Calculated properties

We ran DFT-HSE06 on Mo1 Ni1 Pt1 Ta1 [Pmmm] and found that its B_0 is 263 GPa.

When InN [F-43m] is calculated with DFT-PBEsol, the lattice thermal conductivity at 300 K, averaged over x, y and z is 114.4 W m⁻¹ K⁻¹ and the directionally averaged lattice thermal conductivity at 300 K without isotope scattering is 115.7 W m⁻¹ K⁻¹. Measurements on InN (wurtzite, P63mc) find a thermal conductivity of 1 W/(cm K), or 100 W/(m K) (300 K).

When Ba2 S1 Se3 Sn1 Sr1 [Pm] is calculated with DFT-HSE06, the E_form is -1.8 eV per atom.

We ran HISS on GeIn2S2Te2 [R3m] and found that its computed VBM–CBM gap is 0.0 eV.

When VB3 [R-3m] is calculated with r²SCAN+SOC, the E_form is -0.4 eV per atom.

When Al3 Pt1 Ta1 Ti1 [Amm2] is calculated with MACE-MPA-0 (machine-learned potential), the G_VRH is 58.04 GPa, the aggregate Young's modulus Y (VRH) is 155.5 GPa, the Poisson's ratio (Hill) is 0.340, the speed of sound (longitudinal, polycrystalline) is 5.188 km/s, the isotropic aggregate V_S is 2.555 km/s and the Debye temperature from elastic wave velocities is 341.0 K.

When Ag1 Au1 Ba1 Ca1 [Amm2] is calculated with PET-OMAD-S (machine-learned potential), the V/N is 29 Å³ per atom.

We ran DFT-PBEsol on Cu2CdPbS2Te2 [Fmm2] (at 2 GPa) and found that its V/N is 25 Å³ per atom.

When Ti4InAl [P-6m2] is calculated with DFT-PBEsol, the B_0 is 119 GPa.

We ran DFT-r2SCAN on Ag2 Pb1 Se2 Te1 [Cmc21] (at the lattice parameters of Ag2SnSe2Te) and found that its mean nearest-neighbour distance is 2.637 Å and its avg. NN distance at the Pb site (4 neighbors) is 2.773 Å.

When SrCu4As2 [R-3m] is calculated with DFT-PBEsol, the wavenumber of the lowest-lying optical phonon at the Brillouin zone centre (negative if imaginary) is 63.16 cm^-1.

When F3 H1 Si1 [Cmc21] (at 4.5 GPa) is calculated with r²SCAN+D3(BJ) (remark: without LO-TO splitting), the highest phonon wavenumber at q = 0 (without LO–TO splitting) is 2451 cm^-1.

When Al1 O5 S1 Sb1 Zn2 [P1] is calculated with DFT-PBEsol (remark: without LO-TO splitting), the highest phonon wavenumber at q = 0 (without LO–TO splitting) is 677 cm^-1.

When Bi1 O5 Sb1 Si1 [Cm] is calculated with DFT-r2SCAN, the m_e* is 0.42 m0.

When Ba2 Hf1 O6 Zr1 [Fm-3m] (at 5 GPa) is calculated with DFT-PBEsol, the wavenumber of the lowest-lying optical phonon at the Brillouin zone centre (negative if imaginary) is -56.30 cm^-1.

When TaPd3 [P63/mmc] is calculated with DFT-r2SCAN, the E_form is -0.4 eV per atom. In the lab, TaPd3 (I4/mmm) shows a formation enthalpy of -144.4 kJ/mol (direct synthesis calorimetry at 1473 K).